As measured, Ni1 Sc1 Si1 (Pnma) has a volume of 14.81 Å³/atom (diffraction). With PET-OMat-S (machine-learned potential), we obtain for Ni1 Sc1 Si1 [P-62m, hexagonal] an atomic volume of 15 Å^3/atom.
With DFT-PBEsol, we obtain for Cd1 In2 Se4 [I422, tetragonal] an atomic volume of 26 Å^3/atom.
Calculations on Au4 Ba1 Pt1 [Cmmm, orthorhombic] (at 2 GPa) with DFT-HSE06 yield an atomic volume of 21 Å^3/atom.
With rVV10, we obtain for Bi1 S1 Sb1 Te2 [P2/m, monoclinic] an atomic volume of 32 Å^3/atom.
Calculations on Cd1 Hg3 S1 Se2 Te1 [Amm2, orthorhombic] with DFT-PBEsol yield an atomic volume of 29 Å^3/atom.
Calculations on Ca2 Ga3 Zn1 [Cm, monoclinic] with DFT (LDA) yield an atomic volume of 19 Å^3/atom.
With DFT-HSE06, we obtain for Ba2 La1 O6 Ta1 [R-3, rhombohedral] (-1.2% biaxial strain in the (10-10) plane) an atomic volume of 16 Å^3/atom.
Calculations on Ag2 Al1 [Cmmm, orthorhombic] with WC yield an atomic volume of 16 Å^3/atom.
Experiment gives unstrained O3 Sn1 Sr1 (Pnma) a volume of 13.13 Å³/atom (diffraction). Calculations on O3 Sn1 Sr1 [Cmcm, orthorhombic] (+1.6% uniaxial strain along [100]) with DFT-PBEsol yield an atomic volume of 13 Å^3/atom.
With MEAM (force field), we obtain for Fe5 Ni1 [P4/mmm, tetragonal] (remark: not the ground state; doubtful: it relaxed to a cell whose proportions differ from the given one's by over 8%) an atomic volume of 12 Å^3/atom.
Calculations on TiIrRhCu [F-43m] with DFT-r2SCAN yield an atomic volume of 14 Å^3/atom.
With HISS, we obtain for Al3GaC2O2 [Fmm2] (+0.8% uniaxial strain along [010]) an atomic volume of 11 Å^3/atom.
Calculations on Au1 La2 Rh1 [R3m, rhombohedral] with WC yield an atomic volume of 27 Å^3/atom.
With DFT-PBEsol, we obtain for Ir1 Mo1 O6 Ru1 [P3m1, trigonal] (+1% biaxial strain in the (0001) plane) an atomic volume of 10 Å^3/atom.
Calculations on Ge1 Hf1 O8 Sn2 [Cmmm, orthorhombic] with DFT-PBEsol yield an atomic volume of 12 Å^3/atom.
With DFT-PBEsol, we obtain for Cd1 O2 Zn1 [P-4m2, tetragonal] an atomic volume of 14 Å^3/atom.